According to PBEsol, GaAl4N5 (I-4) has an a-axis lattice constant of 6.958 Å, a c-axis length of 4.402 Å, a density of 3.861 g/cc, an average nearest-neighbor distance of 1.899 Å, a shortest center-to-vertex distance in the Ga coordination polyhedron of 1.953 Å and a maximum distance from Ga to its first-shell neighbors of 1.953 Å.
At the PBEsol level, Rb4K8SbAsBi2 (Imm2) (at 2 GPa) shows an a-axis lattice constant of 5.949 Å, a lattice constant b of 20.20 Å, a c-axis length of 10.30 Å, a density of 3.406 g/cc, an average nearest-neighbor distance of 3.336 Å and a shortest center-to-vertex distance in the As coordination polyhedron of 3.234 Å.
According to r2SCAN, HZn2PO5 (P-1) has an a-axis lattice constant of 5.535 Å, a lattice constant b of 5.687 Å, a c-axis length of 6.480 Å, a density of 4.152 g/cc and an average nearest-neighbor distance of 1.510 Å. In the lab, it shows a = 5.554, b = 5.699, c = 6.473 Å (powder X-ray diffraction, on the paper's own axes) and a density of 4.15 g/cm³ (tarbuttite, single crystal, colourless natural crystals).
According to HSE06, InAl5As3P3 (P3m1) (-2.25% [11-20] uniaxial strain) has an a-axis lattice constant of 3.985 Å, a c-axis length of 19.66 Å, a density of 3.538 g/cc, an average nearest-neighbor distance of 2.404 Å, a shortest center-to-vertex distance in the In coordination polyhedron of 2.535 Å and a maximum distance from In to its first-shell neighbors of 2.619 Å.
According to r2SCAN, IrGe (Pnma) has an a-axis lattice constant of 5.566 Å, a lattice constant b of 3.580 Å, a c-axis length of 6.280 Å, a density of 14.06 g/cc, an average nearest-neighbor distance of 2.479 Å and a shortest Ir nearest-neighbor distance of 2.479 Å. When it is measured, a = 5.605, b = 3.484, c = 6.296 Å (orthorhombic MnP-type, Pnma setting, single crystal X-ray diffraction, on the paper's own axes).
According to r2SCAN, PdCu8 (I4/mmm) (+1.2% [001] uniaxial strain) has an a-axis lattice constant of 7.642 Å, a c-axis length of 3.677 Å, a density of 9.509 g/cc, an average nearest-neighbor distance of 2.510 Å, a shortest center-to-vertex distance in the Pd coordination polyhedron of 2.578 Å and a maximum distance from Pd to its first-shell neighbors of 2.603 Å.
According to r2SCAN, MgCd3Se3Te (Pmm2) (-1% isotropic strain within the (001) plane) has an a-axis lattice constant of 4.021 Å, a lattice constant b of 5.693 Å, a c-axis length of 8.224 Å, a density of 6.405 g/cc, an average nearest-neighbor distance of 2.806 Å and a shortest center-to-vertex distance in the Cd coordination polyhedron of 2.825 Å.
According to r2SCAN, YScSe2O6F2 (Pm) has an a-axis lattice constant of 4.253 Å, a lattice constant b of 6.845 Å, a c-axis length of 6.427 Å, a density of 3.793 g/cc, an average nearest-neighbor distance of 1.842 Å and an angle β between the conventional lattice vectors a and c of 95.00 °.